Computed values

Compound; Symmetry; Case; experiment; Theory; Remark; Top optical phonon [cm-1]
Ba4As2BrI; R-3m; -; -; DFT (r2SCAN); without LO-TO splitting; 165
ordered ZnS₀.₇₅Te₀.₂₅; No. 160; under uniaxial strain of -4.5% in the [0001] direction; -; Stillinger-Weber (force field); without LO-TO splitting; 485
Sb3Se2; R-3m; on the lattice of Sb3Te2; -; PET-OMAD-S (machine-learned potential); "doubtful: it relaxed to a cell whose proportions differ from the given one's by over 8%; without LO-TO splitting"; 156
Cd4 S5 Te2 Zn3; No. 160; (0001)-plane biaxial strain: +0.5%; -; DFT-PBEsol; without LO-TO splitting; 319
Nb3 Ni2; No. 139; -; -; MACE-MPA-0 (machine-learned potential); without LO-TO splitting; 212
CsGeSbI6; P312; at 1 GPa; -; DFT (r2SCAN); without LO-TO splitting; 164
Mg1 O1; No. 136; under uniaxial strain of -1% in the [110] direction; unstrained Mg1 O1 (rocksalt, Fm-3m): highest zone-centre phonon 396 cm⁻¹ (single crystal, 300 K, infrared spectroscopic ellipsometry); DFT-PBEsol; without LO-TO splitting; 607
Al1 Li1 S2; No. 164; -; -; PET-OMAD-S (machine-learned potential); without LO-TO splitting; 489
ordered Mg₀.₂₅Cd₀.₅Hg₀.₂₅S; No. 6; under uniaxial strain of -2.4% in the [001] direction; -; DFT-PBEsol; without LO-TO splitting; 341
Ag3 Y2; No. 139; -; -; SevenNet-0 (machine-learned potential); without LO-TO splitting; 140
I6 Rh1 Tl1 Zn1; No. 149; with the lattice vectors of TlCdRhI₆; -; revPBE0; without LO-TO splitting; 198
ordered LaIn₀.₅Ga₁.₅Al₂; No. 38; -; -; DFT (r2SCAN); without LO-TO splitting; 287